{"compound": "tetragonal CuSi2", "space_group": "#123", "method": "RPA@PBEsol", "remark": "doubtful: it includes the strain energy of another functional's geometry", "formation energy [eV/atom]": 0.32}
{"compound": "orthorhombic ZnFeRuY2", "space_group": "#44", "method": "r2SCAN+rVV10", "volume [Å³/atom]": 19.5}
{"compound": "cubic ZnCoRuTa", "space_group": "#216", "method": "PBEsol+DMFT", "largest lasting moment of a d shell in the paramagnet [μB]": 0.070, "largest instantaneous moment of a d shell [μB]": 1.419, "mass enhancement of the quasiparticles": 1.240}
{"compound": "hexagonal Al5C3N", "space_group": "#186", "method": "GW (G₀W₀@HSE06)", "theoretical band gap [eV]": 1.82, "experimental value": "Al5C3N (alloy, P63/mmc): band gap 2.2 eV"}